Relaxed structures from a DFT study of HfS2 (P-3m1) with N on 2.08% of the S sites (6.2×10²⁰ cm⁻³); bulk layered crystal, periodic array of neutral dopants, at the undoped r2SCAN+rVV10 lattice

They can include metastable forms, forms that only their symmetry keeps from distorting, and reference structures, such as a clean host or a free molecule. Many lattices were held, and may come from another functional.

A doped cell (24 Hf, 1 N and 47 S atoms), relaxed in r2SCAN+rVV10 on the undoped crystal's lattice:
72
Lattice="0 0 11.7602 0 12.5762 0 -10.8913 -6.2881 0" pbc="T T T"
Hf -9.237 -3.236 0.048
Hf -5.48 -3.146 0.002
Hf -7.279 -0.028 0.002
Hf -3.626 0.002 0.001
Hf 0 0.188 0.048
Hf -5.411 3.142 0.001
Hf -1.653 3.051 0.049
Hf -9.091 3.175 0.002
Hf -7.264 6.291 0.001
Hf -3.611 6.259 0.001
Hf 0.001 6.285 0.002
Hf -1.8 9.463 0.002
N 0.001 2.097 0.762
S -7.296 -4.201 1.437
S -9.101 -1.074 1.437
S -5.455 -1.054 1.439
S -1.804 -1.012 1.437
S -7.26 2.096 1.424
S -3.594 2.087 1.438
S -5.435 5.235 1.44
S -1.79 5.214 1.438
S -9.086 5.276 1.437
S -3.63 8.384 1.424
S 0 8.397 1.44
S -9.08 -5.237 4.441
S -7.262 -2.094 4.443
S -3.631 -2.095 4.442
S -9.076 1.05 4.442
S -5.447 1.05 4.442
S -1.814 1.051 4.441
S -7.262 4.193 4.442
S -3.632 4.194 4.444
S -0.001 4.191 4.441
S -5.446 7.338 4.442
S -1.817 7.338 4.442
S -0.001 10.482 4.443
Hf -9.077 -3.142 5.877
Hf -5.447 -3.142 5.877
Hf -7.261 0.001 5.875
Hf -3.63 0.002 5.873
Hf -0.001 0.002 5.878
Hf -9.078 3.145 5.876
Hf -5.447 3.146 5.877
Hf -1.816 3.146 5.877
Hf -7.264 6.29 5.873
Hf -3.632 6.289 5.876
Hf -0.001 6.288 5.874
Hf -1.816 9.434 5.875
S -7.261 -4.191 7.307
S -9.077 -1.045 7.307
S -5.446 -1.045 7.308
S -1.817 -1.047 7.307
S -7.262 2.097 7.309
S -3.633 2.097 7.307
S -0.001 2.098 7.31
S -9.076 5.241 7.307
S -5.448 5.243 7.308
S -1.817 5.243 7.307
S -3.631 8.386 7.309
S -0.001 8.385 7.308
S -7.282 -2.108 10.347
S -3.64 -2.102 10.338
S -5.455 1.043 10.338
S -1.867 1.019 10.28
S -9.075 1.06 10.338
S -7.251 4.186 10.338
S -3.608 4.18 10.347
S 0 4.254 10.28
S -9.024 7.307 10.279
S -5.435 7.331 10.338
S -1.816 7.348 10.338
S 0 10.506 10.347
